DFT results

NbCrN in P4/nmm, -1.2% biaxial strain in the (001) plane
functional: PBE
volume: 11 A^3/atom
measured: unstrained NbCrN (P4/nmm): volume = 11.36 Å³/atom (diffraction)

TiSiC2 in P3m1, No. 156
functional: PBEsol
volume: 12 A^3/atom

AsSbSTe2, atomically thin sheet, isotropic in-plane strain of +0.8%
functional: LDA
theoretical energy gap: 0.8 eV

Co2Au2In3Al3 in Pm, No. 6, +1.2% (001) biaxial strain
functional: PBE
remark: doubtful
mean density of states in a window of roughly ±0.2 eV centred on EF: 0.342 states/eV per atom

LiNbO3-type MgSiO3, +1.2% (0001) biaxial strain
functional: WC
harmonic mean of the directional hole effective masses: 1.782 mₑ

Y3ScMg4 in Im-3m, No. 229
functional: PET-OMat-S (machine-learned potential)
remark: without LO-TO splitting
maximum zone-center phonon frequency (no LO-TO splitting): 230 cm-1

AlGa3O6 in R3, -0.8% biaxial strain in the (10-10) plane
functional: PET-OMAD-S (machine-learned potential)
volume: 9 A^3/atom

Ga2AlN2Sb in P3m1, No. 156
functional: MACE-MPA-0 (machine-learned potential)
C44: 12.07 GPa
VRH Poisson's ratio: 0.309
longitudinal wave speed cL in a polycrystal: 4.447 km/s
transverse wave speed cT in a polycrystalline solid: 2.339 km/s
elastic Debye temperature θD: 305.5 K

HfWTi2Si4 in Pm, No. 6
functional: PET-MAD-S 1.6 (machine-learned potential)
modulus of rigidity (Hill average): 95.72 GPa
polycrystalline Young's modulus (Hill): 240.3 GPa

WSeO6, sheet
functional: PBEsol
average nearest-neighbor distance: 1.756 angstrom
thickness d from the bottommost to the topmost atom: 6.658 angstrom
unit cell dimension a: 3.631 angstrom
cell length b: 3.753 angstrom
average distance from the Se site to its 5 nearest neighbors: 1.900 angstrom

Ga4Al3As7 in Cm
functional: LDA
minimum first-shell distance around As: 2.435 angstrom
d_max from As to its first coordination shell: 2.445 angstrom

SrPtIn2 in Cmcm, No. 63, shear strain of +4.5% between the [001] and [100] directions
functional: PBE
average nearest-neighbor distance: 2.892 angstrom
minimum first-shell distance around In: 2.814 angstrom
d_max from In to its first coordination shell: 3.672 angstrom

MgLaYO4 in I4mm, No. 107
functional: PBE
unit cell dimension a: 3.867 angstrom
unit cell dimension c: 12.20 angstrom
calculated density: 5.753 g/cm^3
average nearest-neighbor distance: 2.080 angstrom

half-Heusler TaFeSb in F-43m
functional: r2SCAN
remark: without LO-TO splitting
maximum zone-center phonon frequency (no LO-TO splitting): 275 cm-1

NaGa4 in I4/mmm, No. 139
functional: LDA
volume: 19 A^3/atom
measured: volume = 19.96 Å³/atom (diffraction)

Al2TaNbO8 in Cm, No. 8, +1.2% (001) biaxial strain
functional: PBE
theoretical direct gap Eg,dir: 3.787 eV